1. B2 MgAg: EAM (force field) C11 72.95 GPa, C12 76.47 GPa, C44 50.64 GPa [experimental value: C11 = 83.8 GPa (single crystal, 300 K, ultrasonic pulse-echo), C12 = 56.35 GPa (beta', single crystal, 300 K), C44 = 51.7 GPa (beta', single crystal, 77 K)]
2. ScCuF4 in R-3m, #166: PBE (remark: doubtful) hole eff. mass (directional harmonic avg.) 5.990 m_0
3. VZrN2 in P4/mmm, #123, +1.5% axial strain in the [110] direction: CHGNet 0.3.0 (machine-learned potential) cell volume per atom 10.8 Å3/atom
4. tungsten disulfide, two-dimensional structure, in-plane εxx = εyy = +4%: PBE CBM depth below vacuum 4.57 eV
5. SnZrSr2O6 in Fm-3m, #225: rigid-ion Morse (force field) cell volume per atom 13.9 Å3/atom
6. ordered W0.25Mo0.75S2 in P-6m2, #187: GFN1-xTB (tight binding) (remark: doubtful: it relaxed to a cell whose proportions differ from the given one's by over 8%) me* 0.90 m_0
7. ordered ZnS0.5Te0.5 in P3m1, #156: PBEsol C33 122.1 GPa, C44 21.70 GPa, Poisson's ratio (Hill) 0.305, longitudinal wave speed cL in a polycrystal 4.316 km/s, polycrystalline shear wave velocity 2.287 km/s, elastic-constant Debye temperature TD 265.9 K
8. BAl3As4 in Amm2, Pm order: PBEsol cell volume per atom 20.5 Å3/atom
9. SnTiMg2O6 in R3, #146: mBJ hole eff. mass (directional harmonic avg.) 2.078 m_0
10. ZrGeO4 in I-4m2: PBEsol calculated electronic band gap 3.07 eV
11. SnSi11 in R3, +4.5% biaxial strain in the (0001) plane, other dimensions held: LDA ⟨dNN⟩ 2.410 Å, smallest first-neighbour distance of tin 2.566 Å, maximum distance from Sn to its first-shell neighbors 2.611 Å
12. MoW2NbSi8 in Cmmm, #65, +3% biaxial strain parallel to (100): PBE (remark: doubtful: the average over energy may be far from the value at the Fermi level itself, and can even change the other way) N(E) within ~0.4 eV of EF 0.249 states/eV per atom
13. ordered AlTe0.5Se0.25S0.25 in P3m1, #156: PET-OMat-S+D3(BJ) (machine-learned potential) cell volume per atom 26.5 Å3/atom
14. Ge11Si in P3m1: MACE-MPA-0 (machine-learned potential) cell volume per atom 23.1 Å3/atom
15. Ti3GeO8 in Cmmm, #65, +1.2% biaxial strain parallel to (010): rigid-ion Morse (force field) E(ε) − E(0) 4.960 meV/atom, ⟨σ∥⟩ (tension positive) 6.353 GPa
16. TaCrC2 in R-3m, #166: SevenNet-0 (machine-learned potential) lowest zone-centre optic mode frequency (negative when imaginary) 83.67 cm^-1